DFT results

Experiment gives unstrained GaS (P63/mmc) a volume of 21.57 Å³/atom (diffraction). According to LDA, β-GaS (P63/mmc) (+4.5% biaxial strain in the (0001) plane) has a volume of 21.9 Å³ per atom.

According to GGA-PBE, NaInO (F-43m) has a density of 4.439 g/cm³, a mean distance to the nearest neighbour of 2.654 Å, a lattice constant a of 6.128 Å and a mean distance from the In site to its 4 nearest neighbours of 2.654 Å.

In the lab, Fe0.2Cu0.8 (alloy, fcc, Fm-3m) shows a saturation moment per atom of 0.61 μB (nanostructure, per Fe atom, extrapolated to 0 K, nanocrystalline metastable alloy, magnetization). At the PBE+rVV10L level, FeCu₄ (R-3m) shows a magnetic moment of 0.51 μB per atom.

At the r²SCAN level, Nb₆CN₂ (P312) (remark: doubtful: it includes the strain energy of another functional's geometry) shows a formation energy of -0.95 eV per atom.